LaPd₂Ga in Pnma, no. 62
functional: DFT (r2SCAN)
volume per atom: 19.9 Å^3/atom

FeBrCl in Pmm2, no. 25
functional: r2SCAN+rVV10
volume per atom: 26.2 Å^3/atom

Cs₃Li₂Pb₂Cl₁₃ in C2, no. 5
functional: r2SCAN+rVV10
volume per atom: 28.4 Å^3/atom

TaCo2Ni in R-3m
functional: DFT (r2SCAN)
volume per atom: 11.8 Å^3/atom

NaSbF₄ in Cmm2, no. 35
functional: DFT (r2SCAN)
volume per atom: 17.0 Å^3/atom
experimental value: NaSbF4 (P21/c): volume = 15.89 Å³/atom (diffraction)

Cs2PdI2Cl4 in I4/mmm
functional: r2SCAN+rVV10
volume per atom: 32.0 Å^3/atom
experimental value: volume = 33.15 Å³/atom (diffraction)

AgGeIO₆ in P312, no. 149
functional: r2SCAN+rVV10
volume per atom: 12.6 Å^3/atom

La₂Ni₂I in P6₃/mmc, no. 194
functional: r2SCAN+rVV10
volume per atom: 25.6 Å^3/atom

SrSm2S2F4 in I4/mmm
functional: DFT (r2SCAN)
volume per atom: 16.8 Å^3/atom

RaRh₂Si₂ in I4/mmm, no. 139
functional: DFT (PBE)
volume per atom: 21.8 Å^3/atom

NdThP₃Se in P2/m, no. 10
functional: DFT (r2SCAN)
volume per atom: 23.3 Å^3/atom

CdSb₂O₄ in Pbcn, no. 60
functional: r2SCAN+D4
volume per atom: 17.2 Å^3/atom

Sr₂Pt₂Zn in Immm, no. 71
functional: DFT (PBE)
volume per atom: 23.9 Å^3/atom

CsCu₂Se₂ in I4/mmm, no. 139
functional: DFT (PBE)
volume per atom: 24.7 Å^3/atom

BiCdO2Br in P21/m
functional: r2SCAN+rVV10
volume per atom: 19.7 Å^3/atom

NaLuTe₂ in Fd-3m, no. 227
functional: DFT (r2SCAN)
volume per atom: 30.4 Å^3/atom

Au3I2Cl in Cmme
functional: r2SCAN+rVV10
volume per atom: 29.6 Å^3/atom

Al₂V₂Re₂O₁₅ in R-3m, no. 166
functional: DFT (r2SCAN)
volume per atom: 16.1 Å^3/atom

Ni2SbAs2P in Pm
functional: DFT (r2SCAN)
volume per atom: 16.8 Å^3/atom

NaVTeO₆ in P3, no. 143
functional: r2SCAN+U
volume per atom: 12.7 Å^3/atom

RbAcTiO4 in P4/nmm
functional: DFT (r2SCAN)
volume per atom: 15.4 Å^3/atom

Hf₂Pt₅Au in P-62m, no. 189
functional: DFT (r2SCAN)
volume per atom: 16.4 Å^3/atom

ZnBeO₂ in Pmc2₁, no. 26
functional: r2SCAN+rVV10
volume per atom: 9.0 Å^3/atom

RaTe in Pm-3m, no. 221
functional: r2SCAN+rVV10
volume per atom: 40.0 Å^3/atom